Calculated properties

compound; space group; system; method; result; expt.
Cr3Si-type PtMo3; -; -; DFT-PBEsol; volume per atom 15.2 A^3/atom; volume = 15.50 Å³/atom (diffraction)
PtRu; P4/mmm, no. 123; +1.8% [100]/[001] shear strain; hybrid DFT (HSE06); calculated electronic band gap 0.00 eV; -
TiGa3AlO8; Cm, no. 8; at 10 GPa; DFT (r2SCAN); ε(0) 24.3; -
Y4N2Br3Cl3; Cm, no. 8; -; DFT (LDA); volume per atom 22.4 A^3/atom; -
Zn4HgSTe4; R3m, no. 160; ε_[1-100] = +1%, uniaxial; DFT (r2SCAN); min. optical phonon freq. at Γ (imag. as negative) 18.95 cm⁻¹; -
Ir3Cu; P4/mmm; -; r2SCAN+SOC; "near-Fermi-level density of states (DOS, window half-width ≈ 0.2 eV) 0.693 states/eV per atom; average Fermi velocity 4.874 10⁵ m/s"; -
BiKSe2; R3m, no. 160; -; DFT-PBEsol; "min. optical phonon freq. at Γ (imag. as negative) 67.10 cm⁻¹; orientationally averaged electronic relative permittivity ε_r,∞ 9.306; polarization-averaged long-wavelength refractive index 3.051"; -
Na2H2Cl3F; Pm, no. 6; -; r2SCAN+D3(BJ)-ATM; formation energy from the elements -1.62 eV/atom; -